First-principles data

Hg3ZnSe4 (P3m1) | PBEsol | mass per unit volume 7.466 g cm⁻³ | mean nearest-neighbour distance 2.581 Å | cell parameter a 4.244 Å | c 14.02 Å | average distance from the Hg site to its 4 nearest neighbors 2.642 Å
luzonite-type In3GaAs4 (P-43m) | PBEsol | mass per unit volume 5.530 g cm⁻³ | mean nearest-neighbour distance 2.539 Å | cell parameter a 5.985 Å | average distance from the As site to its 4 nearest neighbors 2.593 Å
Hf2GeSiO8 (I-4m2) | HSEsol | calculated direct band gap 6.722 eV
HfNb3Si4 (Pmmm), under 12 GPa pressure | PET-MAD-S 1.6 (machine-learned potential) | V/N 15 Å³ per atom
Sr2HfSnO6 (P4/mmm) | PBEsol | V/N 14 Å³ per atom
NbPtAl2 (I-4m2) | MACE-MPA-0 (machine-learned potential) | ΔH_f -0.6 eV per atom
YGaAlN3 (Cm) | HSE06@PBE | calculated energy gap 3.7 eV
MnCuPd2 (Pmmm) | PBEsol (remark: not the ground state) | near-Fermi-level density of states (DOS, window half-width ≈ 0.2 eV) 0.401 states/eV per atom | average electron speed at the Fermi level 4.916 10⁵ m/s | spin polarisation near the Fermi level -10.41 % | maximum local spin moment 3.876 μB
NaHgAs (P4/nmm) | PBE+D3(BJ) | V/N 23 Å³ per atom
In3Li5O4 (C2/m), under 5 GPa pressure | SevenNet-l3i5 (machine-learned potential) | V/N 12 Å³ per atom
Sc4InN5 (I4/m), +2% equibiaxial strain in (001) | HSE06 | calculated direct band gap 2.622 eV
Mg4NPCl2 (I-4m2) | r2SCAN+D3(BJ) | electron effective mass m* 0.27 m_e
Cr3Hf2ZrN6 (Amm2) | PBEsol | maximum first-shell bond length around zirconium 2.319 Å
CSiO4 (F-43m) | AM05 | electron effective mass m* 1.07 m_e
ilmenite-type LiTaO3 (R-3), +1.8% [11-20]/[0001] shear strain | SevenNet-0 (machine-learned potential) | E(ε) − E(0) 0.188 meV atom⁻¹ | shear stress τ 0.291 GPa
Ta2VNb3C6 (C2/m), +0.75% biaxial strain in the (100) plane | r2SCAN | cell parameter a 13.65 Å | b-axis lattice constant 3.159 Å | c 6.310 Å | mass per unit volume 9.580 g cm⁻³ | mean nearest-neighbour distance 2.184 Å | min. V–1NN distance 2.191 Å
PtMoSe4 (P2/m), under 1 GPa pressure | GFN1-xTB (tight binding) | calculated energy gap 0.0 eV
rhombohedral BaTiO3 (R3m), -1.6% equibiaxial strain in (10-10) | SCAN (remark: doubtful) | m_h* (harmonic average over directions) 1.232 m_e
Li7Ag2N3 (R-3m) | PBE | calculated direct band gap 1.172 eV
CsKGe2Cl6 (P4/mmm), lattice fixed to that of CsRbGe2Cl6 | r2SCAN | calculated energy gap 0.8 eV
VNi2Pb (Fm-3m) | PBE | near-Fermi-level density of states (DOS, window half-width ≈ 0.2 eV) 1.453 states/eV per atom | average electron speed at the Fermi level 1.718 10⁵ m/s | spin polarisation near the Fermi level 44.66 % | maximum local spin moment 1.349 μB
RbV2O5 (Pmmn) | MACE-MPA-0 (machine-learned potential) | VRH shear modulus G 20.03 GPa | polycrystalline Young's modulus (Hill) 51.65 GPa | VRH Poisson's ratio 0.289 | longitudinal acoustic velocity (polycrystalline average) 4.544 km/s | transverse sound velocity v_t of the polycrystalline aggregate 2.474 km/s | Θ_D (elastic) 319.8 K
SnGeS2Se2, two-dimensional structure, uniaxial Δa/a_0 = +2% at fixed transverse dimensions, with a the shortest lattice vector | WC | E_vac − E_CBM 5.7 eV
WMoS3Te (P3m1), +1.6% equibiaxial strain in (0001) | HSE06@PBE | calculated direct band gap 1.757 eV
Sr2PbMnO6 (P-3m1) | PBE0 (remark: not the ground state) | calculated energy gap 3.3 eV
InN | revPBE | V/N 16 Å³ per atom [experiment: volume 15.39 Å³/atom (diffraction)]
ZrSnSe4, sheet, +4.8% uniaxial strain in its plane, at right angles to a shortest lattice vector, other dimensions held | PET-MAD-S 1.6 (machine-learned potential) | E(ε) − E(0) 16.20 meV atom⁻¹ | σ_2D (uniaxial, tensile positive) 2.471 N/m
MgBi2TiO6 (R-3), +1.5% equibiaxial strain in (0001) | SevenNet-0 (machine-learned potential) | E(ε) − E(0) 4.137 meV atom⁻¹ | mean biaxial stress (tension positive) 3.347 GPa
In3GaP4 (Amm2) | PBEsol | electron effective mass m* 0.06 m_e
HfNbSi2C4 (P3m1), -1.5% uniaxial strain along [0001] | PET-MAD-S 1.6 (machine-learned potential) | E(ε) − E(0) 1.992 meV atom⁻¹ | uniaxial stress (+ tensile, − compressive) -3.190 GPa
tetragonal LiH2N, -3% equibiaxial strain in (110) | r2SCAN | electron effective mass m* 0.56 m_e
NaYGe2O6 (P4/mmm), under 16 GPa pressure | PBEsol | V/N 10 Å³ per atom